Relaxed structures from a DFT study of Ce on Zr's site in PbZrO3 (Pbam)

They can include metastable forms and reference structures, such as a clean host or a free molecule. Learned potentials proposed many of the starting structures, and made any amorphous part.

A periodic cell (CeO48Pb16Zr15), relaxed in r2SCAN with forces of up to 0.12 eV/Å left:
80
Lattice="-5.9157 0 8.2202 5.9157 0 8.2202 0 11.8259 0" pbc="T T T"
O -0.143 8.958 1.769
O 0.236 2.614 1.856
Ce 1.424 4.447 2.037
Zr -1.467 7.435 2.068
O -0.185 5.895 2.309
O -0.084 11.727 2.428
Pb 1.159 1.416 4.032
Pb -1.797 4.486 4.006
O -1.346 1.789 4.111
O -1.656 7.805 4.118
O 1.338 10.002 4.116
O 1.714 3.957 4.2
Pb 1.813 7.423 4.207
Pb -1.183 10.383 4.18
O -2.922 5.899 5.718
O 2.988 5.894 5.791
O 0.013 11.825 5.806
O 0.045 5.943 6.007
O -2.92 11.788 6.045
O 2.989 11.796 6.02
Zr -1.525 1.476 6.155
Zr 4.385 1.471 6.16
Zr 1.426 4.426 6.183
Zr -1.423 7.37 6.153
Zr -4.382 10.368 6.156
Zr 1.537 10.372 6.173
O -2.805 3.053 6.428
O -3.169 8.714 6.408
O 2.74 8.7 6.374
O -0.205 9.019 6.382
O 0.14 2.857 6.462
O 3.143 3.078 6.478
Pb -1.694 4.387 8.137
O -4.062 4.889 8.11
O -1.16 1.097 8.22
O 4.728 1.112 8.215
Pb -4.699 1.45 8.159
Pb 1.221 1.501 8.209
Pb 4.166 4.381 8.217
O 1.806 4.784 8.231
O -1.779 7.062 8.215
O 4.123 7.055 8.219
Pb 1.734 7.442 8.219
Pb -4.168 7.487 8.209
Pb -1.227 10.289 8.207
Pb 4.699 10.308 8.236
O -4.744 10.697 8.218
O 1.17 10.682 8.219
O -2.64 3.121 9.949
O -3.106 8.774 10.018
O 2.768 8.765 10.009
O -0.164 8.985 10.023
O 0.259 2.751 10.061
O 3.202 3.134 10.053
Zr -1.528 1.436 10.264
Zr 4.362 1.435 10.272
Zr 1.41 4.451 10.271
Zr -1.421 7.396 10.28
Zr -4.4 10.339 10.286
Zr 1.504 10.352 10.284
O 2.869 0.048 10.417
O -3.055 0.075 10.407
O -0.047 5.87 10.408
O 2.892 5.949 10.674
O -2.946 5.986 10.746
O -0.045 11.79 10.659
Pb 1.147 1.476 12.261
O -1.354 1.834 12.325
O 1.623 4.053 12.307
O -1.606 7.79 12.346
O 1.319 9.991 12.339
Pb -1.761 4.457 12.356
Pb 1.781 7.354 12.363
Pb -1.165 10.352 12.383
O 0.02 0.018 14.033
O 0.028 5.936 14.201
Zr 1.435 4.428 14.346
Zr -1.409 7.373 14.395
O 0.153 2.855 14.627
O -0.204 9.025 14.629

A periodic cell (CeO48Pb16Zr15, charge +2), relaxed in r2SCAN with forces of up to 0.33 eV/Å left:
80
Lattice="-5.9157 0 8.2202 5.9157 0 8.2202 0 11.8259 0" pbc="T T T"
O 0.247 2.638 1.778
O -0.271 9.167 1.904
O 0.607 6.545 2.147
Zr -1.458 7.465 2.067
O -0.487 5.524 2.17
O 0.071 11.814 2.502
Pb -1.171 10.366 3.99
Pb 1.188 1.316 4.123
O -1.314 1.806 4.112
Pb -1.871 4.366 4.12
O 1.865 4.433 4.132
O -1.585 7.718 4.132
O 1.373 9.958 4.125
Pb 1.764 7.566 4.306
O -2.995 5.975 5.788
O 0.039 11.807 5.78
O 2.989 0.004 5.901
Zr -1.492 1.481 6.15
O -0.039 5.864 6.133
Zr -4.315 10.351 6.124
O -2.923 0.019 6.157
Zr 4.422 1.445 6.18
Zr -4.438 4.421 6.193
Zr 1.442 4.459 6.154
O 2.941 5.966 6.222
Zr -1.415 7.39 6.182
Zr 1.565 10.383 6.188
O 3.214 3.117 6.293
O 2.84 8.757 6.339
O 0.222 2.819 6.367
O -2.733 3.105 6.36
O -3.024 8.799 6.402
O -0.074 8.934 6.453
Pb -4.68 1.347 8.111
Pb -1.525 4.454 8.111
Pb 4.141 4.45 8.138
Pb 1.84 7.386 8.113
Pb -4.207 7.456 8.104
Pb -1.177 10.384 8.106
O -1.095 1.135 8.224
O 4.741 1.067 8.211
Pb 1.282 1.602 8.214
O 1.724 4.578 8.244
O -3.982 4.891 8.191
O 4.296 7.204 8.235
Pb 4.711 10.245 8.195
O -4.717 10.614 8.221
O 1.212 10.739 8.216
O -1.827 6.987 8.272
O 2.835 8.784 10.043
O -0.11 8.974 10.03
O 0.331 2.699 10.119
O 3.22 3.136 10.149
O -2.504 3.203 10.086
O -3.21 8.551 10.134
Ce -4.409 4.283 10.239
Zr -1.336 7.498 10.239
Zr -1.462 1.425 10.264
Zr 4.4 1.472 10.268
Zr 1.395 4.48 10.284
O -0.229 5.754 10.334
Zr -4.355 10.314 10.275
Zr 1.575 10.368 10.266
O -2.942 11.821 10.414
O 2.994 11.818 10.429
O 2.809 6.021 10.596
O 0.004 11.781 10.702
Pb 1.225 1.502 12.229
O -1.253 1.855 12.337
O 1.578 4.103 12.347
O -1.748 7.396 12.27
O 1.418 10.018 12.32
Pb 1.832 7.353 12.352
Pb -1.098 10.438 12.41
Pb -1.594 4.272 12.503
O 0.025 11.811 14.027
O -0.021 5.83 14.286
Zr -1.368 7.352 14.349
O -0.116 8.97 14.505
O 0.191 2.835 14.662

A periodic cell (CeO48Pb16Zr15, charge +4), relaxed in r2SCAN with forces of up to 0.15 eV/Å left:
80
Lattice="-5.9157 0 8.2202 5.9157 0 8.2202 0 11.8259 0" pbc="T T T"
O -0.255 9.103 1.771
Ce 1.391 4.548 2.04
O -0.149 5.969 2.254
O 0.012 0.075 2.472
Pb -1.811 4.484 4.022
O -1.312 1.855 4.106
O 1.547 3.971 4.137
Pb 1.81 7.525 4.138
O -1.632 7.806 4.106
O 1.287 10.033 4.129
Pb -1.162 10.283 4.144
Pb 1.202 1.329 4.211
O -2.978 5.947 5.76
O 2.914 5.937 5.789
O -0.081 11.813 5.832
O 2.836 0.103 6.104
Zr 4.29 1.476 6.132
Zr 1.411 4.456 6.148
Zr -1.445 7.405 6.135
Zr -1.503 1.542 6.18
O -0.083 5.851 6.162
Zr 1.497 10.343 6.218
O -3.202 0.245 6.297
O 3.207 3.176 6.401
O 2.802 8.771 6.37
O -0.168 8.995 6.361
O 0.166 2.826 6.49
O -2.793 3.115 6.505
O -3.072 8.849 6.476
Pb -4.748 1.194 7.626
Pb -1.644 4.512 8.06
O -1.151 1.072 8.24
Pb 1.196 1.501 8.229
Pb 4.144 4.391 8.236
O 1.823 4.757 8.237
O -4.111 4.976 8.158
O -1.791 7.09 8.229
O 4.09 7.053 8.211
Pb 1.703 7.367 8.167
Pb -4.192 7.514 8.211
Pb -1.305 10.314 8.164
Pb 4.663 10.301 8.181
O 1.127 10.671 8.233
O 4.921 1.377 8.306
O -4.74 10.908 8.259
O -4.279 2.208 9.551
O -2.971 2.814 9.746
O 0.102 2.855 10.083
O 3.242 3.12 10.113
O -3.241 8.693 10.115
O 2.657 8.673 10.053
O -0.314 9.116 10.168
Zr -1.445 1.333 10.292
Zr 4.288 1.327 10.327
Zr 1.407 4.448 10.275
Zr -1.438 7.382 10.262
Zr 4.42 7.467 10.26
Zr 1.475 10.317 10.253
Zr -4.412 10.395 10.305
O 0.074 6.002 10.428
O 2.93 11.78 10.363
O -2.819 11.654 10.532
O 0.047 0.029 10.662
O -2.85 5.847 10.693
O 2.926 5.932 10.682
Pb 1.722 7.329 12.203
Pb -1.294 10.286 12.169
Pb 1.161 1.576 12.317
O 1.62 4.074 12.326
O -1.657 7.782 12.347
O 1.354 10.053 12.34
O -1.35 1.823 12.355
Pb -1.692 4.531 12.501
O -0.04 0.031 14.229
O -0.114 5.809 14.165
Zr 1.471 10.264 14.305
Zr 1.466 4.508 14.379
Zr -1.441 7.378 14.401
O 0.329 2.722 14.57
O -0.111 8.966 14.751

A periodic cell (CeO48Pb16Zr15, charge -2), relaxed in r2SCAN with forces of up to 0.11 eV/Å left:
80
Lattice="-5.9157 0 8.2202 5.9157 0 8.2202 0 11.8259 0" pbc="T T T"
O 0.006 2.807 1.626
O -0.31 9.173 1.905
O 0.267 6.323 1.998
Zr -1.438 7.386 2.039
Ce 1.498 4.389 2.216
O 0.115 0.088 2.481
Pb 1.797 7.495 3.995
O -1.321 1.824 4.124
Pb -1.753 4.378 4.137
O -1.531 7.671 4.115
O 1.291 9.969 4.113
Pb -1.166 10.255 4.082
Pb 1.14 1.392 4.165
O 0.714 4.312 4.254
O 0.093 0.076 5.75
O -2.818 5.841 5.845
O 3.058 5.851 5.872
O -2.897 11.766 6.042
O 2.98 11.795 5.966
Zr 1.467 4.43 6.113
Zr -1.517 1.437 6.193
Zr 4.391 1.427 6.184
Zr -1.39 7.355 6.199
O -3.175 8.69 6.194
Zr -4.378 10.341 6.185
Zr 1.546 10.323 6.174
O 0.161 6.072 6.329
O 2.776 8.725 6.281
O -0.231 9.086 6.347
O -2.821 3.018 6.439
O 3.094 3.002 6.478
O 0.129 2.858 6.571
Pb -1.728 4.333 8.148
O -4.071 4.884 8.144
O -1.147 0.983 8.219
O 4.683 0.986 8.211
Pb -4.695 1.563 8.21
O 1.806 4.785 8.237
O 4.161 7.217 8.2
Pb -4.293 7.28 8.243
O -1.775 7.272 8.243
Pb 1.678 7.262 8.174
Pb -1.245 10.265 8.21
Pb 4.645 10.254 8.211
O -4.717 10.586 8.23
O 1.189 10.609 8.212
Pb 1.229 1.581 8.267
Pb 4.141 4.349 8.297
O -2.804 2.857 9.732
O 0.091 2.934 9.955
O 3.025 2.949 9.985
O -0.281 9.162 10.119
O 0.245 6.139 10.23
O -3.217 8.671 10.241
O 2.709 8.666 10.184
Zr -1.495 1.406 10.28
Zr 4.381 1.425 10.275
Zr 1.416 4.467 10.303
Zr -1.365 7.383 10.271
Zr 1.544 10.333 10.262
Zr -4.381 10.351 10.266
O -2.864 11.724 10.444
O 3.078 11.676 10.429
O 3.162 5.762 10.5
O 0.174 0.125 10.612
O -2.733 5.907 10.675
O -1.264 1.792 12.334
O 1.616 4.129 12.327
O -1.517 7.799 12.333
O 1.291 10 12.332
Pb -1.161 10.236 12.336
Pb 1.166 1.423 12.363
Pb -1.783 4.369 12.402
Pb 1.86 7.496 12.418
O 0.106 0.082 14.048
Zr 1.397 4.478 14.359
O 0.235 6.158 14.423
Zr -1.416 7.367 14.365
O -0.242 9.098 14.555
O 0.137 2.89 14.722

A periodic cell (CeO48Pb16Zr15, charge -2, atomic moments summing to 1.4 μB), relaxed in r2SCAN:
80
Lattice="-5.9157 0 8.2202 5.9157 0 8.2202 0 11.8259 0" pbc="T T T"
O 0.248 2.455 1.844
O -0.294 9.123 1.797
Ce 1.274 4.478 2.033
Zr -1.458 7.432 2.069
O 0.242 6.465 2.425
O -0.063 11.738 2.5
Pb 1.194 1.411 3.971
Pb -1.704 4.409 3.966
O -1.373 1.813 4.113
Pb 1.736 7.401 4.051
O -1.682 7.826 4.12
O 1.312 9.991 4.116
Pb -1.216 10.385 4.103
O 1.723 3.953 4.238
O -2.923 5.909 5.709
O 0.019 0.014 5.829
O 3.017 5.874 5.799
O 0.045 5.938 5.973
O 3.021 11.741 6.003
O -2.937 11.794 6.02
Zr -1.427 7.354 6.138
Zr 1.532 10.353 6.149
Zr -1.526 1.466 6.154
Zr 4.355 1.477 6.169
Zr 1.445 4.424 6.201
Zr -4.384 10.348 6.16
O -3.153 8.728 6.385
O -0.176 8.986 6.409
O 0.087 2.891 6.518
O 3.011 2.937 6.504
O -2.865 2.998 6.508
O 2.802 8.745 6.454
Pb -4.667 1.453 8.147
O -4.062 4.957 8.077
O -1.189 1.05 8.219
O 4.702 1.052 8.206
Pb 1.213 1.539 8.195
Pb -1.735 4.34 8.193
O 1.821 4.83 8.245
O 4.165 7.03 8.232
O -1.787 7.114 8.212
Pb -4.19 7.442 8.192
Pb 1.728 7.444 8.193
Pb -1.224 10.277 8.162
Pb 4.627 10.301 8.188
O -4.736 10.677 8.215
O 1.17 10.673 8.21
Pb 4.233 4.466 8.264
O -2.701 3.05 9.916
O 0.161 2.835 9.981
O 3.085 3.026 10.027
O 2.72 8.726 9.997
O -0.223 9.059 10.025
O -3.185 8.713 10.109
Zr -1.541 1.436 10.257
Zr 4.357 1.427 10.251
Zr 1.414 4.434 10.267
Zr -1.412 7.388 10.277
Zr -4.437 10.333 10.268
Zr 1.499 10.345 10.267
O -3.039 0.032 10.419
O 0.045 5.957 10.384
O 2.975 11.741 10.445
O 0.027 0.027 10.656
O 2.97 5.91 10.679
O -2.829 5.954 10.782
Pb 1.137 1.439 12.318
O -1.349 1.812 12.324
O 1.584 4.06 12.299
Pb -1.808 4.455 12.31
O -1.48 7.805 12.343
O 1.305 9.982 12.329
Pb 1.771 7.337 12.354
Pb -1.167 10.309 12.376
O 0.045 0.036 14.008
O 0.074 5.978 14.233
Zr 1.443 4.433 14.334
Zr -1.424 7.367 14.363
O -0.212 9.045 14.612
O 0.116 2.878 14.665

A periodic cell (CeO48Pb16Zr15, charge -4), relaxed in r2SCAN with forces of up to 0.40 eV/Å left:
80
Lattice="-5.9157 0 8.2202 5.9157 0 8.2202 0 11.8259 0" pbc="T T T"
O -0.055 2.853 1.477
O -0.281 9.105 1.931
Zr -1.432 7.396 2.044
Zr -1.469 1.425 2.094
O 0.238 6.254 2.064
O 0.027 11.801 2.355
Pb 1.71 7.436 3.975
Pb -1.122 10.38 4.021
O -1.426 1.786 4.122
Pb 1.927 2.03 4.148
Pb -1.753 4.338 4.148
O -1.539 7.685 4.12
O 1.31 9.977 4.109
O 0.756 4.192 4.247
O 3.063 5.778 5.8
O -2.853 5.854 5.786
O -0.028 11.736 5.904
Zr -1.429 1.429 6.146
O 3.14 11.589 6.133
O -2.937 11.822 6.096
Zr 4.332 1.429 6.232
Zr 1.506 4.365 6.171
O 0.128 5.998 6.249
Zr -1.376 7.355 6.185
O -3.174 8.695 6.206
Zr 1.526 10.341 6.156
Zr -4.368 10.359 6.175
O 2.703 8.642 6.294
O -2.808 3.051 6.387
O -0.154 8.964 6.399
O 0.041 2.927 6.738
O 3.162 3.017 6.877
Pb -1.622 4.333 8.03
Pb -4.692 1.501 8.097
O -4.113 4.962 8.116
O 4.686 0.938 8.216
O -1.149 0.963 8.23
O -1.835 7.243 8.242
O 4.134 7.234 8.198
Pb 1.655 7.35 8.163
Pb -4.294 7.363 8.21
Pb 4.624 10.304 8.215
Pb -1.234 10.351 8.154
O -4.707 10.516 8.22
O 1.21 10.581 8.226
O 1.764 4.859 8.263
Pb 1.219 1.554 8.379
Pb 4.197 4.35 8.403
O -2.775 2.879 9.409
O 0.043 2.961 10.009
O 3.025 2.978 10.014
O -0.303 9.15 10.127
Zr -1.571 1.452 10.243
O -3.297 8.59 10.224
O 2.696 8.684 10.19
Ce -4.405 4.315 10.317
Zr 1.408 4.497 10.294
O 0.18 6.141 10.294
Zr -1.414 7.406 10.269
Zr -4.389 10.378 10.271
Zr 1.52 10.356 10.27
O -2.783 11.618 10.301
O 3.036 11.723 10.407
O 0.164 0.163 10.559
O 3.091 5.824 10.584
O -2.741 5.836 10.777
O 1.597 4.13 12.323
O -1.574 7.83 12.328
O 1.274 10.06 12.336
Pb 1.145 1.425 12.37
O -1.296 1.653 12.359
Pb -1.704 4.373 12.388
Pb 1.87 7.461 12.393
Pb -1.174 10.274 12.373
O 0.119 0.102 14.121
O 0.17 6.132 14.341
Zr 1.405 4.487 14.361
Zr -1.453 7.384 14.357
O -0.272 9.104 14.512
O 0.117 2.894 14.677

A periodic cell (CeO48Pb16Zr15, charge -4, atomic moments summing to 1.5 μB), relaxed in r2SCAN with forces of up to 0.19 eV/Å left:
80
Lattice="-5.9157 0 8.2202 5.9157 0 8.2202 0 11.8259 0" pbc="T T T"
O -0.08 2.84 1.48
O -0.313 9.144 1.926
O 0.259 6.347 2.029
Zr -1.451 7.397 2.04
Zr -1.471 1.415 2.094
Ce 1.486 4.375 2.136
O 0.052 0.009 2.374
Pb 1.735 7.454 3.959
Pb -1.125 10.373 4.031
O -1.42 1.781 4.128
Pb -1.765 4.332 4.147
O -1.548 7.68 4.117
O 1.291 9.974 4.107
Pb 1.761 1.926 4.181
O 0.634 4.299 4.281
O -2.84 5.839 5.782
O 3.049 5.812 5.824
O -0.018 11.751 5.898
Zr 1.474 4.409 6.138
O 3.078 11.69 6.051
O -2.928 11.806 6.096
Zr -1.435 1.423 6.16
Zr 4.418 1.403 6.244
Zr -1.39 7.361 6.19
O -3.17 8.69 6.204
Zr -4.364 10.35 6.182
Zr 1.533 10.352 6.15
O 0.134 6.038 6.317
O 2.732 8.682 6.292
O -2.815 3.026 6.422
O -0.165 8.98 6.386
O 0.066 2.909 6.706
O 3.139 2.974 6.702
Pb -1.662 4.317 8.082
O -4.076 4.952 8.108
Pb 1.658 7.324 8.135
Pb -1.221 10.333 8.143
O 4.692 0.913 8.214
O -1.133 0.957 8.236
Pb -4.637 1.538 8.183
O 1.773 4.819 8.244
O -1.829 7.25 8.242
O 4.141 7.231 8.195
Pb -4.309 7.338 8.235
Pb 4.629 10.275 8.23
O -4.71 10.525 8.223
O 1.218 10.573 8.22
Pb 1.267 1.575 8.33
Pb 4.166 4.31 8.348
O -2.769 2.853 9.535
O 0.075 2.942 9.976
O 3.003 2.944 9.971
O -0.304 9.167 10.126
O -3.28 8.624 10.229
O 2.686 8.669 10.186
Zr -1.511 1.423 10.25
Zr 1.411 4.486 10.29
O 0.199 6.138 10.265
Zr -1.403 7.398 10.266
Zr 1.525 10.346 10.266
Zr -4.39 10.385 10.273
O -2.805 11.659 10.34
O 3.052 11.696 10.41
O 0.186 0.159 10.587
O 3.111 5.795 10.553
O -2.724 5.891 10.774
O 1.557 4.11 12.321
O -1.532 7.83 12.332
O 1.288 10.027 12.337
Pb 1.192 1.426 12.361
O -1.302 1.704 12.355
Pb -1.801 4.315 12.41
Pb 1.866 7.471 12.393
Pb -1.166 10.243 12.366
O 0.132 0.088 14.079
Zr 1.409 4.486 14.365
O 0.179 6.129 14.366
Zr -1.447 7.381 14.357
O -0.262 9.102 14.522
O 0.145 2.88 14.724

A periodic cell (CeO48Pb16Zr15, charge -3, atomic moments summing to 0.9 μB), relaxed in r2SCAN with forces of up to 0.10 eV/Å left:
80
Lattice="-5.9157 0 8.2202 5.9157 0 8.2202 0 11.8259 0" pbc="T T T"
O -0.081 2.833 1.56
O 0.304 6.404 1.942
O -0.289 9.189 1.912
Ce 1.463 4.342 2.211
O 0.096 0.103 2.397
Pb 1.362 7.232 4.012
Pb -1.193 10.203 3.982
Pb 1.264 1.258 4.147
O -1.353 1.779 4.106
Pb -1.763 4.388 4.136
O -1.175 7.604 4.126
O 1.201 10.064 4.113
O 0.665 4.889 4.282
O 0.085 0.083 5.844
O -2.745 5.78 5.829
O 2.942 0.007 5.915
O 3.062 5.883 5.911
O -2.944 11.8 6.006
Zr 1.476 4.415 6.087
O -3.125 8.71 6.092
O 2.912 8.82 6.135
Zr -1.521 1.421 6.151
Zr 4.386 1.417 6.186
Zr -1.456 7.357 6.195
Zr -4.37 10.335 6.186
Zr 1.535 10.289 6.152
O 0.123 2.899 6.449
O -2.837 3.016 6.432
O -0.173 9.04 6.447
O 0.194 6.147 6.499
O 3.101 2.978 6.569
Pb -1.745 4.341 8.121
O -4.056 4.908 8.129
O -1.161 1.04 8.209
O 4.674 0.952 8.191
Pb -4.741 1.506 8.225
Pb 1.22 1.535 8.194
O 1.801 4.78 8.224
Pb 1.478 7.146 8.188
Pb -4.401 7.233 8.235
O 4.276 7.342 8.2
Pb -1.209 10.232 8.203
Pb 4.646 10.189 8.205
O -4.661 10.589 8.229
O 1.273 10.654 8.206
Pb 4.15 4.304 8.309
O -1.816 7.259 8.251
O -2.751 2.902 9.756
O 3.004 2.945 9.946
O 0.126 2.892 9.975
O -0.19 9.077 9.973
O 0.248 6.133 10.139
Zr -1.502 1.409 10.265
Zr 4.373 1.408 10.286
Zr 1.407 4.426 10.289
Zr -1.45 7.383 10.295
Zr 4.416 7.374 10.254
O -3.079 8.771 10.317
Zr -4.364 10.32 10.281
Zr 1.521 10.322 10.251
O 2.793 8.724 10.378
O 3.183 5.747 10.488
O 3.018 11.708 10.461
O -2.946 11.81 10.488
O 0.13 0.072 10.609
O -2.773 5.946 10.784
Pb 1.152 1.393 12.333
O -1.27 1.784 12.335
O 1.638 4.151 12.318
O -1.028 7.769 12.332
O 1.201 9.961 12.334
Pb -1.862 4.333 12.442
Pb 1.504 7.514 12.384
Pb -1.203 10.202 12.409
O 0.094 0.065 14.043
Zr 1.402 4.456 14.355
O 0.294 6.194 14.446
Zr -1.458 7.364 14.358
O -0.201 9.109 14.598
O 0.131 2.891 14.721

A periodic cell (CeO48Pb16Zr15, charge -1, atomic moments summing to 0.9 μB), relaxed in r2SCAN with forces of up to 0.11 eV/Å left:
80
Lattice="-5.9157 0 8.2202 5.9157 0 8.2202 0 11.8259 0" pbc="T T T"
O -0.065 2.785 1.542
O -0.35 9.207 1.928
Ce 1.376 4.428 2.093
Zr -1.458 7.43 2.063
O 0.211 6.383 2.257
O 0.127 0.104 2.417
Pb 1.782 7.446 3.994
Pb -1.191 10.297 4.045
O -1.336 1.81 4.114
O -1.65 7.822 4.122
O 1.313 10.009 4.108
Pb 1.226 1.345 4.193
Pb -1.8 4.461 4.176
O 1.792 3.925 4.301
O -2.886 5.887 5.702
O 0.061 0.056 5.815
O 3.041 5.869 5.856
O 0.018 5.924 6.006
O -2.937 11.805 6.049
O 2.944 11.816 5.961
Zr -1.521 1.444 6.173
Zr 4.372 1.432 6.182
Zr 1.429 4.45 6.224
Zr -1.42 7.387 6.168
Zr -4.382 10.342 6.171
Zr 1.523 10.329 6.163
O -3.166 8.698 6.339
O -2.775 3.072 6.42
O 2.786 8.743 6.38
O -0.198 9.027 6.358
O 0.14 2.868 6.521
O 3.135 3.024 6.584
O -4.039 4.973 8.082
O -1.158 1.023 8.219
O 4.686 0.956 8.193
Pb -4.733 1.491 8.217
Pb -1.713 4.31 8.207
O -1.77 7.16 8.228
O 4.165 7.172 8.227
Pb -4.215 7.43 8.23
Pb 1.75 7.423 8.193
Pb -1.247 10.312 8.204
Pb 4.632 10.299 8.212
O -4.733 10.583 8.227
O 1.166 10.616 8.214
Pb 1.217 1.542 8.264
Pb 4.172 4.308 8.27
O 1.799 4.847 8.26
O -2.8 2.899 9.787
O 0.098 2.928 9.97
O 3.027 2.964 9.955
O 2.637 8.645 10.083
O -0.301 9.147 10.125
O -3.251 8.632 10.155
Zr -1.51 1.432 10.283
Zr 4.376 1.432 10.293
Zr 1.437 4.444 10.288
Zr -1.38 7.375 10.275
Zr -4.394 10.364 10.269
Zr 1.517 10.36 10.27
O 0.174 6.061 10.411
O 3.092 11.643 10.387
O -2.846 11.699 10.423
O 0.152 0.121 10.621
O 3.113 5.813 10.648
O -2.726 5.886 10.779
O -1.337 1.818 12.335
O 1.681 4.065 12.32
Pb 1.781 7.431 12.345
O -1.556 7.812 12.341
O 1.335 10.012 12.33
Pb -1.174 10.255 12.316
Pb 1.158 1.431 12.397
Pb -1.757 4.482 12.459
O 0.065 0.056 14.039
O 0.059 5.972 14.196
Zr 1.426 4.458 14.375
Zr -1.417 7.396 14.383
O -0.199 9.05 14.552
O 0.149 2.869 14.669

A periodic cell (CeO48Pb16Zr15, charge +1, atomic moments summing to 0.9 μB), relaxed in r2SCAN with forces of up to 0.20 eV/Å left:
80
Lattice="-5.9157 0 8.2202 5.9157 0 8.2202 0 11.8259 0" pbc="T T T"
O 0.272 2.589 1.793
O -0.213 9.134 1.875
Ce 1.389 4.376 2.027
O -0.705 5.304 2.12
Zr -1.278 7.333 2.084
O 0.863 6.708 2.189
O 0.012 11.795 2.521
Pb -1.144 10.291 4.037
Pb 1.198 1.311 4.079
O -1.331 1.828 4.112
Pb -1.828 4.306 4.095
O -1.535 7.661 4.115
O 1.366 9.937 4.116
O 1.825 4.432 4.154
Pb 1.684 7.471 4.401
O -2.963 5.962 5.789
O 0.046 11.817 5.779
O 3.019 11.79 5.883
Zr -1.497 1.471 6.148
O 0.009 5.906 6.108
Zr -4.321 10.343 6.141
O -2.902 11.813 6.149
Zr 4.412 1.444 6.175
Zr 1.437 4.451 6.191
O 2.996 5.916 6.183
Zr -1.415 7.368 6.211
Zr 1.573 10.362 6.184
O 3.151 3.057 6.269
O 0.175 2.843 6.394
O -2.787 3.056 6.406
O -3.023 8.794 6.353
O 2.855 8.766 6.39
O -0.115 8.97 6.417
Pb -4.677 1.379 8.103
Pb -1.584 4.411 8.142
Pb -1.175 10.379 8.119
O -1.119 1.135 8.229
O 4.721 1.094 8.206
Pb 1.266 1.586 8.222
Pb 4.15 4.414 8.178
O -4.014 4.919 8.171
O 4.358 7.201 8.238
Pb -4.224 7.459 8.16
Pb 4.68 10.169 8.231
O -4.719 10.643 8.215
O 1.219 10.727 8.215
O 1.737 4.572 8.257
O -1.833 6.977 8.279
Pb 1.923 7.406 8.304
O -3.052 8.748 10.012
O 2.938 8.842 10.018
O -0.012 8.905 10.013
O 0.309 2.71 10.104
O 3.217 3.141 10.143
O -2.541 3.244 10.084
Zr -1.33 7.514 10.245
Zr -1.501 1.457 10.269
Zr 4.397 1.458 10.261
Zr 1.377 4.49 10.29
O -0.253 5.743 10.337
Zr -4.349 10.321 10.27
Zr 1.599 10.354 10.275
O -3.03 0.095 10.433
O 2.93 0.055 10.421
O 2.745 6.115 10.494
O -0.031 11.773 10.679
Pb 1.218 1.47 12.207
O -1.269 1.858 12.325
O 1.615 4.13 12.327
O -1.792 7.407 12.253
O 1.417 10.043 12.317
Pb 1.882 7.377 12.358
Pb -1.116 10.437 12.445
Pb -1.65 4.285 12.526
O 0.048 0.017 13.989
O 0.03 5.89 14.223
Zr -1.38 7.344 14.344
Zr 1.469 4.434 14.393
O -0.145 9.002 14.481
O 0.155 2.869 14.652

A periodic cell (CeO48Pb16Zr15, charge +3, atomic moments summing to 0.9 μB), relaxed in r2SCAN with forces of up to 0.32 eV/Å left:
80
Lattice="-5.9157 0 8.2202 5.9157 0 8.2202 0 11.8259 0" pbc="T T T"
O -0.306 9.118 1.84
Ce 1.391 4.57 2.065
O 0.164 0.243 2.329
O -0.171 5.978 2.276
Pb -1.855 4.479 4.006
O -1.253 1.861 4.081
O 1.52 3.956 4.144
Pb 1.787 7.509 4.138
O -1.709 7.818 4.105
O 1.307 10.094 4.122
Pb 1.2 1.337 4.232
Pb -1.162 10.23 4.197
O -2.963 5.902 5.815
O 2.904 5.931 5.776
O -0.012 0.034 5.862
O -3.028 0.055 6.127
O 2.896 0.05 6.145
Zr -1.528 1.484 6.133
O -0.07 5.884 6.141
Zr -1.472 7.405 6.137
Zr 4.324 1.478 6.173
Zr 1.394 4.45 6.155
Zr 1.504 10.36 6.224
O -0.224 9.035 6.26
O -2.84 3.055 6.431
O 3.165 3.162 6.377
O -3.13 8.781 6.444
O 2.767 8.76 6.4
O 0.109 2.871 6.513
Pb -4.673 1.284 7.769
Pb -1.648 4.52 7.914
Pb 4.705 10.309 8.125
O -1.229 1.1 8.231
Pb 1.143 1.508 8.238
Pb 4.116 4.346 8.237
O 1.803 4.741 8.233
O -4.162 4.834 8.163
O -1.806 7.103 8.222
O 4.08 7.067 8.211
Pb 1.692 7.394 8.165
Pb -4.22 7.527 8.176
Pb -1.338 10.323 8.193
O 1.092 10.627 8.234
O -4.701 10.709 8.223
O 4.813 1.473 8.3
O -3.652 2.244 9.946
O -2.562 3.209 9.977
O 0.191 2.78 10.113
O 3.258 3.12 10.142
O -3.288 8.655 10.09
O 2.607 8.651 10.054
O -0.349 9.106 10.169
Zr -1.517 1.329 10.283
Zr 4.293 1.318 10.314
Zr 1.373 4.455 10.265
Zr -1.474 7.383 10.261
Zr 4.384 7.463 10.252
Zr 1.458 10.328 10.259
Zr -4.431 10.379 10.275
O 0.006 5.965 10.43
O 2.96 11.739 10.37
O -2.714 11.481 10.457
O 0.045 0.048 10.619
O 2.901 5.927 10.662
O -2.944 5.926 10.767
Pb 1.718 7.35 12.221
Pb -1.285 10.297 12.183
Pb 1.098 1.582 12.288
O -1.401 1.746 12.341
O 1.617 4.09 12.311
O -1.693 7.817 12.344
O 1.318 10.018 12.324
Pb -1.724 4.498 12.511
O -0.122 5.846 14.144
O 0.01 0.06 14.277
Zr 1.496 10.312 14.303
Zr 1.398 4.484 14.354
Zr -1.463 7.397 14.387
O 0.19 2.815 14.468
O -0.141 8.955 14.721
